{"compound": "Ta8AlGaGe2", "space_group": "P422", "method": "TASK", "density of states within about 0.4 eV of the Fermi energy [states/eV per atom]": 0.492}
{"compound": "tetragonal Au₂MgCa", "space_group": "P4/mmm", "method": "PET-OMat-S (machine-learned potential)", "lowest optical phonon frequency at Γ (imaginary shown as negative) [cm-1]": 55.50}
{"compound": "monoclinic Al₇Ru", "space_group": "P2/m", "method": "MACE-MPA-0 (machine-learned potential)", "remark": "without LO-TO splitting", "highest phonon wavenumber at q = 0 (without LO–TO splitting) [cm-1]": 328}
{"compound": "rhombohedral ZrPbO₃", "space_group": "R3m", "measured": "ZrPbO3 (Pbam): volume = 14.25 Å³/atom (300 K, diffraction)", "method": "DFT-r2SCAN", "remark": "doubtful: two programs disagree under PBEsol", "volume per atom [Å3/atom]": 14.7}
{"compound": "In3GaN4", "space_group": "P-4m2", "method": "LAK", "volume per atom [Å3/atom]": 15.0}
{"compound": "triclinic Cs₂SeSO₅", "space_group": "P1", "method": "DFT-r2SCAN", "lowest optical phonon frequency at Γ (imaginary shown as negative) [cm-1]": 38.12}
{"compound": "orthorhombic AuPtIrTi", "space_group": "Pmmm", "system": "using the TiIrPtNi cell parameters", "method": "DFT-HSE06", "lowest optical phonon frequency at Γ (imaginary shown as negative) [cm-1]": 135.7}
{"compound": "Sr2ZnSeO6", "space_group": "Fm-3m", "method": "MACE-MPA-0+D3(BJ) (machine-learned potential)", "volume per atom [Å3/atom]": 11.9}
{"compound": "tetragonal In₃PtBa", "space_group": "I4mm", "method": "SevenNet-l3i5 (machine-learned potential)", "remark": "without LO-TO splitting", "highest phonon wavenumber at q = 0 (without LO–TO splitting) [cm-1]": 135}
{"compound": "tetragonal RuTi₅", "space_group": "P4/mmm", "method": "DFT-HSE06", "K0 [GPa]": 144}
{"compound": "trigonal Al₅GaN₆", "space_group": "P31m", "method": "PET-OMAD-S (machine-learned potential)", "second-order elastic constant C44 [GPa]": 100.5, "Poisson's ratio (Voigt–Reuss–Hill average)": 0.255, "Vickers hardness HV from an empirical formula [GPa]": 17.01, "longitudinal wave velocity of the polycrystalline aggregate [km/s]": 9.539, "S-wave velocity of the polycrystalline material [km/s]": 5.473, "elastic-constant Debye temperature TD [K]": 823.4}
{"compound": "tetragonal TaCaNO₂", "space_group": "I4/mcm", "method": "r2SCAN+D3(BJ)", "volume per atom [Å3/atom]": 12.0}